formula & symmetry & system & experiment & functional & result \\
\hline
MgZn$_2$SeTe$_2$ & P3m1 & +3.6% uniaxial strain along [0001] & - & SCAN0 & calculated lowest direct band-gap energy E$_{dir}$ 2.188 eV \\
fluorite CaF$_2$ & - & +2% uniaxial strain along [110], other dimensions held & unstrained CaF2 (Fm-3m): smallest direct gap = 12.1 eV (far-UV reflectance) & HISS & calculated lowest direct band-gap energy E$_{dir}$ 10.71 eV \\
KRhSe2 & R-3m & on the lattice of RbRhSe2 & - & WC & calculated lowest direct band-gap energy E$_{dir}$ 0.837 eV \\
KNbO$_3$ & P4mm & +2% uniaxial strain along [001], other dimensions held & - & LDA (VWN) & calculated lowest direct band-gap energy E$_{dir}$ 2.434 eV \\
CsK$_2$RbAu$_2$P$_2$ & Pm & -2% biaxial strain in the (001) plane & - & TASK & calculated lowest direct band-gap energy E$_{dir}$ 1.727 eV \\
Pb$_2$SnS$_3$ & Immm & +0.5% biaxial strain in the (010) plane & - & HSE06 & calculated lowest direct band-gap energy E$_{dir}$ 0.408 eV; elastic strain energy 0.602 meV per atom; ⟨σ$_∥$⟩ (tension positive) 0.731 GPa \\
PdSe$_2$Br$_2$Cl$_4$ & P$\bar{1}$ & at 4 GPa & - & rVV10 & calculated lowest direct band-gap energy E$_{dir}$ 1.381 eV \\
BaMgBiF & P4/nmm & -2% biaxial strain in the (001) plane & unstrained BaMgBiF (LaOAgS-type (1111) tetragonal, P4/nmm): band gap = 0.9 eV (powder, diffuse reflectance) & PBE0 & calculated lowest direct band-gap energy E$_{dir}$ 2.247 eV \\
Li$_3$NbO$_4$ & I4/mmm & +1.5% biaxial strain in the (110) plane & - & r2SCAN+D3(BJ)-ATM & calculated lowest direct band-gap energy E$_{dir}$ 1.660 eV \\
brownmillerite Sr$_2$In$_2$O$_5$ & Ima2 & +1% uniaxial strain along [001] & - & r2SCAN & calculated lowest direct band-gap energy E$_{dir}$ 1.494 eV \\
Ba2La4SO7 & R3m & +3% biaxial strain in the (0001) plane & - & HSE06 & calculated lowest direct band-gap energy E$_{dir}$ 4.622 eV; elastic strain energy 17.73 meV per atom; ⟨σ$_∥$⟩ (tension positive) 4.258 GPa \\
B3 AlAs & - & +0.75% biaxial strain in the (110) plane & unstrained AlAs (zincblende, F-43m): smallest direct gap = 2.95 eV (300 K) & r2SCAN & calculated lowest direct band-gap energy E$_{dir}$ 2.474 eV \\
Li$_4$BaSb$_2$ & R$\bar{3}$m & - & - & HSE06 & calculated lowest direct band-gap energy E$_{dir}$ 1.674 eV \\
MgZn$_5$S$_3$Se$_3$ & P3m1 & +2.4% biaxial strain in the (0001) plane, other dimensions held & - & DD-RSH-CAM & calculated lowest direct band-gap energy E$_{dir}$ 3.265 eV \\
NaCaLaBr6 & P3 & -1.5% biaxial strain in the (11-20) plane & - & SCAN0 & calculated lowest direct band-gap energy E$_{dir}$ 5.997 eV \\
ordered CdS$_{0.6}$Te$_{0.4}$ & I$\bar{4}$m2 & - & - & r2SCANh & calculated lowest direct band-gap energy E$_{dir}$ 1.427 eV \\
Cs2Se & Fm-3m & on the lattice of Cs2S & - & HSE06 & calculated lowest direct band-gap energy E$_{dir}$ 3.469 eV \\
Cd$_4$MgS$_4$Se & R3m & +1.6% biaxial strain in the (11-20) plane & - & DSH & calculated lowest direct band-gap energy E$_{dir}$ 2.202 eV \\
TaNbP2O10 & Amm2 & - & - & HISS & calculated lowest direct band-gap energy E$_{dir}$ 5.460 eV; direction-averaged hole mass m$_h$ (harmonic mean) 2.247 m₀; Hill shear modulus 47.98 GPa; polycrystalline Young's modulus (Hill) 129.4 GPa; ν$_H$ 0.349; speed of sound (longitudinal, polycrystalline) 6.821 km s⁻¹ \\
InGaS2Se & Cm & +0.75% biaxial strain in the (001) plane & - & r2SCAN & calculated lowest direct band-gap energy E$_{dir}$ 0.912 eV \\
BiAlO$_3$ & P4mm & - & - & HSE06 & calculated lowest direct band-gap energy E$_{dir}$ 3.612 eV \\
CdN$_6$ & C2 & +2.4% uniaxial strain along [100], other dimensions held & - & LDA & calculated lowest direct band-gap energy E$_{dir}$ 1.824 eV \\
Ga$_3$Al$_2$As$_3$P$_2$ & Cm & - & - & HSE06 & calculated lowest direct band-gap energy E$_{dir}$ 2.182 eV \\
Na$_2$TaBiO$_6$ & R3 & +0.8% biaxial strain in the (10-10) plane & - & DD-r2SCANH & calculated lowest direct band-gap energy E$_{dir}$ 3.450 eV \\